Computed values

In experiments on ZnTe (F-43m), the volume is 28.22 Å³/atom (diffraction). PW91 predicts that zinc-blende ZnTe has a V/N of 29.3 Å3/atom.
revPBE predicts that TiTaRu2 (Fm-3m, #225) (at a pressure of 3 GPa) has a mean carrier speed at the Fermi energy of 3.398 10⁵ m/s.
DFT-PBEsol predicts that Hf4Zr3N7 (R-3m, #166) ([0001] axis strained uniaxially by +0.5%) has a density of states within about 0.4 eV of the Fermi energy of 0.301 states/eV per atom, a strain energy per atom of 0.295 meV/atom and a σ_uniaxial (tensile > 0) of 1.707 GPa.
DFT-PBEsol gives BaSrBi (I4/mmm, #139) (+2% isotropic strain within the (001) plane) a calculated band gap E_g of 0.00 eV.